- ordered Hf0.5Ti0.5N [Pmmn, no. 59], +2.4% shear strain between [010] and [001]: PBE calculated electronic band gap 0.00 eV
- NaCl-type magnesium telluride: r²SCAN calculated electronic band gap 0.96 eV; vs expt.: MgTe (F-43m): band gap = 3.5 eV (quoted in the Experimental column of Table 1)
- TaW3Mo2N6 (tantalum tungsten molybdenum nitride) [P3m1, no. 156], -0.8% biaxial strain in the (0001) plane: PBEsol calculated electronic band gap 0.00 eV
- ordered Ga0.5Al0.5Sb0.25As0.75 [Cm, no. 8], +1.5% biaxial strain in the (010) plane: WC calculated electronic band gap 0.20 eV
- HfTaNb2N4 (hafnium tantalum niobium nitride) [P2/m, no. 10], at 7.5 GPa: PBEsol calculated electronic band gap 0.00 eV
- Pb4SnS3Te2 [I4mm, no. 107]: PBE calculated electronic band gap 0.16 eV
- rock-salt thorium mononitride [Fm-3m, no. 225]: r²SCAN calculated electronic band gap 0.00 eV
- KYTi2O6 [Amm2]: r²SCAN calculated electronic band gap 2.53 eV
- ordered In1.5Al0.5O3 [R3, no. 146], +1.6% biaxial strain in the (0001) plane: HSE06@PBE calculated electronic band gap 3.33 eV
- zinc-blende indium phosphide, -0.75% uniaxial strain along [110]: LDA calculated electronic band gap 0.58 eV; vs expt.: unstrained InP (sphalerite, F-43m): band gap = 1.35 eV (at Γ)
- MnCoTe2 (manganese cobalt telluride) [Pmma, no. 51]: PBEsol calculated electronic band gap 0.00 eV
- 3R-molybdenum diselenide, -2% biaxial strain in the (0001) plane: GW (G0W0@PBE) calculated electronic band gap 1.12 eV; vs expt.: MoSe2 (R3m): optical gap = 1.54 eV (nanostructure, 1 layer, photoluminescence)
- ordered In0.25Ga0.25Al0.5P [P-4m2, no. 115]: PBE0@PBE calculated electronic band gap 2.94 eV
- ordered Sc0.5Ga0.5N [R3m, no. 160], at 1.5 GPa: PBEsol calculated electronic band gap 2.21 eV
- Ba2SbTaO6 [Fm-3m, no. 225]: HSEsol calculated electronic band gap 2.57 eV
- Zn2GeSe3 [P3m1]: rev-vdW-DF2 calculated electronic band gap 0.83 eV
- intermetallic Ag6ZnIn [P4/mmm, no. 123], -0.8% uniaxial strain along [100]: PBE calculated electronic band gap 0.00 eV
- In2TeSe [R3m]: mBJ calculated electronic band gap 0.73 eV
- PtCoGeSi [Pm, no. 6], +3% biaxial strain in the (100) plane: PBE calculated electronic band gap 0.00 eV
- TiGeC2 [P63mc, no. 186], +1.6% biaxial strain in the (0001) plane: GW (G0W0@PBE) calculated electronic band gap 1.63 eV
- TlGaS2, sheet, on the lattice of TlGaSe2: PBE calculated electronic band gap 0.87 eV
- Ta2N2PI [Pc]: optB88-vdW calculated electronic band gap 0.00 eV
- ordered Ba0.5Sr0.5TiO3 [P4/mmm, no. 123], on the lattice of BaSrHf2O6: revPBE calculated electronic band gap 1.54 eV; vs expt.: Ba0.5Sr0.5TiO3 (alloy, Pm-3m): optical gap = 3.96 eV (film)
- beta-cristobalite-type germanium dioxide [I-42d, no. 122]: r2SCANh calculated electronic band gap 5.38 eV; vs expt.: GeO2 (amorphous): optical gap = 5.6 eV (absorption edge, fused glass)
- Sn2CO2, 2D form, +6% biaxial strain in its plane: WC calculated electronic band gap 0.64 eV
- Ga6Al2NP7 [Pm, no. 6]: HSE06@PBE calculated electronic band gap 1.45 eV
- HfSnS4 (hafnium tin sulfide) [P2/m, no. 10], +3% biaxial strain in the (100) plane: PBE+D3(BJ) calculated electronic band gap 0.00 eV
- Ni2Cu3 [I4/mmm], +3% uniaxial strain along [110]: PBE calculated electronic band gap 0.00 eV
- LiBeAs (lithium beryllium arsenide) [P4/nmm, no. 129]: HSE06@PBE calculated electronic band gap 1.66 eV
- Pb3ZrTi2O9 [P4mm], +0.8% uniaxial strain along [001]: PBE calculated electronic band gap 1.90 eV
- Sn3GeSi2N8 [Pm]: PBE0@PBE calculated electronic band gap 3.20 eV
- HfZrNbN3 (hafnium zirconium niobium nitride) [I4mm, no. 107], -0.8% biaxial strain in the (001) plane: PBE calculated electronic band gap 0.00 eV